Calculations on MgNb2O6 (P2/c) with revPBE (remark: doubtful: it includes the strain energy of another functional's geometry) yield a relative energy vs. Pbcn ordering of 75.62 meV atom⁻¹.

With DFT-PBE, we obtain for CaAl2HfO6 (P4/mmm) a Debye characteristic temperature from elastic data of 708.3 K.

Calculations on ordered Mg$_{0.5}$Cd$_{0.5}$S (R$\bar{3}$m, no. 166) with DFT-PBE (remark: doubtful) yield a hole eff. mass (directional harmonic avg.) of 0.775 m₀.

Calculations on La$_{4}$LuSc$_{3}$O$_{12}$ (P$\bar{1}$, no. 2) with DFT-PBEsol yield a calculated bandgap of 3.79 eV.

Calculations on PbH$_{4}$ (Cmcm, no. 63) with DFT (LDA) yield an E$_{form}$ of 0.04 eV per atom.

Calculations on wurtzite AlP (P63mc) (on the lattice of GaP) with DFT-PBEsol yield a m$_{e}$* of 0.32 m₀.

Calculations on BaSr$_{2}$P$_{2}$O$_{8}$ (R$\bar{3}$m, no. 166) (+4.5% equibiaxial strain in (0001), other strain components zero) with RPBE yield a hole eff. mass (directional harmonic avg.) of 2.507 m₀.

Calculations on Au$_{2}$PtSn (Fm$\bar{3}$m, no. 225) with SevenNet-0 (machine-learned potential) yield a V/N of 18.9 A^3/atom.

Calculations on ordered Hg$_{0.5}$Cd$_{0.5}$Se$_{0.5}$Te$_{0.5}$ (Pmm2, no. 25) ((010)-plane biaxial strain: -1.5%) with DFT (LDA) yield a strain energy per atom of 3.055 meV atom⁻¹ and an average in-plane stress (tensile positive) of -1.084 GPa.

With DFT (r2SCAN), we obtain for TiAg (Pm$\bar{3}$m, no. 221) a density of states N(E) averaged over approximately E$_{F}$ ± 0.2 eV of 0.710 states/eV per atom, an average Fermi velocity of 3.689 10⁵ m/s, an electron spin polarization in an energy window around E$_{F}$ of 4.66 % and a maximum spin magnetic moment on a single atom of 0.715 μ_B.

With PET-OMAD-S (machine-learned potential), we obtain for ordered Ta$_{0.5}$Nb$_{2.5}$CN$_{2}$ (C2/m, no. 12) a bulk elastic modulus of 294 GPa.

Calculations on ordered W$_{0.375}$Mo$_{0.625}$ (C2, no. 5) (+2.4% equibiaxial strain in (001), other strain components zero) with DFT (r2SCAN) (remark: doubtful) yield a strain energy per atom of 34.89 meV atom⁻¹.

Calculations on V$_{3}$RuCN$_{3}$ (P3m1, no. 156) with r²SCAN+rVV10 yield an E$_{form}$ of -0.77 eV per atom.

Calculations on Zn$_{2}$As$_{2}$O$_{7}$ (C2/m, no. 12) with HSE06@PBE yield a calculated lowest direct band-gap energy E$_{dir}$ of 3.959 eV.

Calculations on ordered ZnS$_{0.5}$Se$_{0.5}$ (R3m, no. 160) (+2.4% axial strain along [0001] at fixed cross-section) with DFT-PBEsol (remark: doubtful) yield a mean clamped-ion dielectric constant of 6.779 and a n$_{avg}$ (long-wavelength limit, mean over directions) of 2.604.

With DFT-PBE, we obtain for PdNi$_{3}$In$_{2}$ (P$\bar{6}$m2, no. 187) ((0001)-plane biaxial strain: -0.5%) a density of states N(E) averaged over approximately E$_{F}$ ± 0.2 eV of 0.839 states/eV per atom.

Calculations on HfCoNiSi$_{2}$ (I$\bar{4}$m2, no. 119) (uniaxial strain ∥ [110]: -0.5%) with PET-OMat-S (machine-learned potential) yield a V/N of 13.4 A^3/atom.

With MACE-MPA-0 (machine-learned potential), we obtain for Sr$_{2}$ZrRuO$_{6}$ (I4/m, no. 87) ((100)-plane biaxial strain: -2.4%) a V/N of 13.1 A^3/atom.

Calculations on Pt$_{3}$P$_{2}$Se$_{2}$ (I2$_{1}$3, no. 199) with DFT-PBE yield an E$_{form}$ of -0.22 eV per atom.

Calculations on ordered Ge$_{0.25}$Si$_{0.75}$O$_{2}$ (P312, no. 149) with rigid-ion Morse (force field) yield a relative energy vs. P3 ordering of -0.890 meV atom⁻¹.

With DFT (LDA), we obtain for γ-GeTe (Pnma, no. 62) (+2% equibiaxial strain in (001), other strain components zero) a calculated bandgap of 0.62 eV. Experimentally, unstrained GeTe (R3m) has an optical gap of 0.8 eV (crystalline, approximate absorption edge, probably Burstein-shifted above the true gap).

Calculations on TaRe (Cmmm) with DFT (LDA) yield a lowest zone-centre optic mode frequency (negative when imaginary) of 140.6 cm⁻¹.

Calculations on Ba$_{2}$SrTi$_{3}$O$_{9}$ (Cmmm, no. 65) with DFT-PBE yield a calculated bandgap of 1.77 eV.

Calculations on NbFeSb half-Heusler with B3LYP yield a calculated lowest direct band-gap energy E$_{dir}$ of 2.472 eV.

Calculations on α-quartz SiO2 (P3221) (-0.8% biaxial strain in the (0001) plane) with DFT (LDA) yield a V/N of 11.9 A^3/atom. In the lab, unstrained SiO2 (P3221) shows a volume of 12.55 Å³/atom (diffraction).

With DFT (LDA), we obtain for L12 MnNi$_{3}$ (Pm$\bar{3}$m, no. 221) a calculated bandgap of 0.00 eV. Measurements on it find a band gap of 0 eV (ordered fcc, metallic, no gap).

With DFT (LDA), we obtain for a 2D sheet of As$_{6}$SSe$_{4}$Te$_{4}$ a hole eff. mass (directional harmonic avg.) of 0.429 m₀.

Calculations on GeSi$_{5}$C$_{5}$Sn (P3m1, no. 156) (+2.4% equibiaxial strain in (0001), other strain components zero) with GFN1-xTB (tight binding) yield a calculated bandgap of 0.00 eV.

With DFT-PBEsol, we obtain for LiIn$_{3}$ (Pm$\bar{3}$m, no. 221) an arithmetic mean of the Voigt and Reuss shear moduli of 13.26 GPa, a VRH Young's modulus of 35.88 GPa, an elastic stiffness coefficient c$_{11}$ of 60.25 GPa, an elastic stiffness coefficient c$_{12}$ of 31.09 GPa, an elastic stiffness coefficient c$_{44}$ of 12.44 GPa and a Hill-averaged Poisson ratio of 0.353.

With DFT (r2SCAN), we obtain for Ti$_{2}$W$_{3}$Cu (C2, no. 5) a V/N of 15.5 A^3/atom.

Calculations on Al2SeS (P-6m2) with DFT (r2SCAN) yield a hole eff. mass (directional harmonic avg.) of 0.540 m₀.

With DFT-PBEsol, we obtain for LiBiSn2O6 (R3) (at 2 GPa) a relative volume variation of -1.645 %.